DFT results

* TiO2 (P42/nmc): PBE0 computed VBM–CBM gap 4.71 eV; vs observed: TiO2 (phase not stated): band gap 3.2 eV
* Cd2InGa3O8 (R-3m, No. 166): SevenNet-l3i5 (machine-learned potential) G_VRH 50.15 GPa, E_Hill 135.3 GPa, second-order elastic constant C11 220.7 GPa, second-order elastic constant C12 107.5 GPa, second-order elastic constant C13 104.2 GPa, second-order elastic constant C33 278.0 GPa
* ordered Ga0.6Al0.4As(11-20) surface (R3m, No. 160), 4.1 Å thick film: PBE electron affinity χ 3.65 eV
* WMoSSe3 (Cm, No. 8), two-dimensional crystal, 2 ML: r2SCAN+rVV10 (remark: doubtful) electron affinity χ 4.29 eV
* KPb (P4/mmm, No. 123): PBEsol cell volume per atom 33.7 Å3/atom; vs observed: KPb (I41/acd): volume 39.21 Å³/atom (diffraction)
* FeCo(010) surface (Cmmm, No. 65), 8.1 Å thick film: PBE average nearest-neighbor distance ⟨d_NN⟩ 2.411 Å, film thickness (nucleus to nucleus) 6.183 Å, shortest interatomic distance d_min 2.372 Å
* Zr2TaC3(001) surface (I4/mmm, No. 139), 6.9 Å thick film: PBEsol E_vac − E_F 3.34 eV
* P2-type NaCoO2: AM05 computed width of the largest electronic gap close to E_F 0.576 eV, computed occupied-unoccupied gap 0.576 eV
* HfTe2 (P-3m1, No. 164): r²SCAN electronic density of states near the Fermi level (within about 0.2 eV) 0.228 states/eV per atom, Fermi-surface average of v_F 4.727 10⁵ m/s
* AuBiAsBr (R3m, No. 160), two-dimensional crystal, 3 ML: revPBE+D3(BJ) computed VBM–CBM gap 0.00 eV
* Ni(110) surface, 11.0 Å thick film: PBEsol specific surface energy 2.71 J/m2; vs observed: Ni (Fm-3m): mean surface energy 2.28 J/m²
* GaSb: revTPSS cell volume per atom 28.7 Å3/atom
* PdNi(100) surface (C2/m, No. 12), 4.3 Å thick film: LDA (remark: doubtful: it includes the strain energy of another functional's geometry) specific surface energy 2.28 J/m2
* 1T-CrTe2, two-dimensional crystal, 4 ML: rev-vdW-DF2 E_vac − E_F 5.30 eV
* Zr3CN2 (P-3m1, No. 164), neutral Vac_Zr defect (site 3 of 3), 36-atom supercell, referenced to the pure elements: LDA (remark: doubtful: it includes the strain energy of another functional's geometry) defect formation energy 4.42 eV
* WMoSe3Te (Pmc2_1, No. 26), two-dimensional crystal, 1-layer-thick film: HSE06@PBE computed VBM–CBM gap 1.87 eV
* CoPdNi (P3m1), (11-20) surface, 5.2 Å film: PBEsol average nearest-neighbor distance ⟨d_NN⟩ 2.385 Å, film thickness (nucleus to nucleus) 4.117 Å, shortest interatomic distance d_min 2.311 Å
* Ta2NbC2Si (I4mm, No. 107), Hf_Nb defect, sublattice concentration 1/5: PBE a 3.100 Å, c 17.77 Å, average nearest-neighbor distance at the 5-coordinate dopant site 2.228 Å, relative variation of the volume per atom 0.634 %
* wurtzite InAs(11-20) surface, 6.4 Å thick film: LDA specific surface energy 0.64 J/m2; vs observed: InAs (F-43m): surface energy 0.43 J/m² (single crystal, (110) face, indentation)
* Si2N2O (Cmc21), B substituting for Si, 1 in 12: PBE net magnetic moment of the simulation cell (spin only) 1 μB, highest spin magnetic moment among all atomic sites 0.195 μB
* ordered GaSe0.75S0.25 (P3m1, No. 156), neutral Vac_Ga defect (site 3 of 4), 32-atom supercell at -2.4% (0001) epitaxial strain: PBEsol+D3(BJ) (remark: doubtful: the moment doesn't fit the electron count, so bands are partly filled on this k-mesh) net magnetic moment of the simulation cell (spin only) 0.556 μB, highest spin magnetic moment among all atomic sites 0.178 μB
* VNbO4 (I-4m2, No. 119): PBEsol a 3.857 Å, c 9.641 Å, density 4.812 g cm⁻³, average nearest-neighbor distance ⟨d_NN⟩ 1.969 Å, shortest interatomic distance d_min 1.967 Å
* YSc3InN5 (I4mm, No. 107), C_N defect (next to 2 Sc and 4 Y), sublattice concentration 1/25: r²SCAN (remark: doubtful: it includes the strain energy of another functional's geometry) substitutional energy 4.28 eV
* BaBiO2Cl(100) surface (Cmcm, No. 63), 5.8 Å thick film: LDA E_vac − E_VBM 6.45 eV
* GaAlN2 (P3m1), Ge substituting for Ga, 1 in 9: PET-OMAD-S (machine-learned potential) substitutional energy 0.80 eV
* rucklidgeite (PbBi2Te4): r²SCAN computed VBM–CBM gap 0.70 eV; vs observed: band gap 0.23 eV (an indirect gap, at 17 K, by angle-resolved photoemission, on a single crystal)
* CaRu2Ge2 (I4/mmm, No. 139): optB86b-vdW electronic density of states near the Fermi level (within about 0.4 eV) 0.545 states/eV per atom
* Pd(001) surface, 11.7 Å thick film: vdW-DF-cx electronic density of states near the Fermi level (within about 0.2 eV) 2.096 states/eV per atom
* wurtzite CdSe (P63mc), (10-10) surface, 14.9 Å film: PBE+D3(BJ) computed E_g (direct) 1.073 eV; vs observed: bulk CdSe (α, P63mc): band gap 1.74 eV (298 K)
* ordered WS0.5Se1.5 (C2/m, No. 12), two-dimensional crystal, 1-layer-thick film: PBE+D3(BJ) (remark: doubtful) electron affinity χ 3.36 eV
* In3GaSe3S (Pm), sheet, 3 layers: PET-OMat-S+D3(BJ) (machine-learned potential) cleavage energy 0.32 J/m2
* Pd2TeSe3 (Pc): rev-vdW-DF2 electronic density of states near the Fermi level (within about 0.4 eV) 0.585 states/eV per atom